DFT results

1. α-PbO in P4/nmm, Ir substituting for Pb, 1 in 16: DFT-HSE06 (remark: doubtful: differences from other cells or methods may come from unequal k-meshes, smearings or other settings) largest atomic spin magnetic moment 0.661 μB
2. SrCa2CuF8 in No. 2: DFT-r2SCAN largest atomic spin magnetic moment 0.776 μB
3. VNbO4 (001) in No. 88, 10.1 Å thick: WC largest atomic spin magnetic moment 1.792 μB
4. BaSr2Mn2Si4O14 in No. 5: optPBE-vdW largest atomic spin magnetic moment 3.621 μB
5. RbFeSe2 in No. 15: DFT (LDA) largest atomic spin magnetic moment 3.195 μB [expt.: ordered moment = 2.66 μB (for Fe, moment perpendicular to chain)]
6. CaMgV4O10 in No. 38: Hartree-Fock largest atomic spin magnetic moment 0.863 μB
7. K2MnCl4Br2 in I4/mmm, (101) surface, 22.6 Å film: vdW-DF-C09 largest atomic spin magnetic moment 2.950 μB
8. KMnF4 in P21/c: DFT-PBEsol largest atomic spin magnetic moment 3.313 μB [expt.: ordered moment = 2.83 μB (for Mn, 1.5 K, neutron powder diffraction)]
9. orthorhombic CuGeO3: rVV10 (remark: not the ground state) largest atomic spin magnetic moment 0.646 μB
10. CsH4AlO2F4 in C2/c, neutral Al interstitial, 24-atom cell: DFT-HSE06 (remark: doubtful: differences from other cells or methods may come from unequal k-meshes, smearings or other settings) largest atomic spin magnetic moment 0.071 μB
11. zircon-type GdCrO4: DFT-HSE06 largest atomic spin magnetic moment 6.950 μB [expt.: ordered moment = 6.8 μB (for Gd, 2 K, neutron powder diffraction)]
12. CsMnBiCl6 in P312, (11-20) surface, 3.4 Å film: HISS largest atomic spin magnetic moment 4.488 μB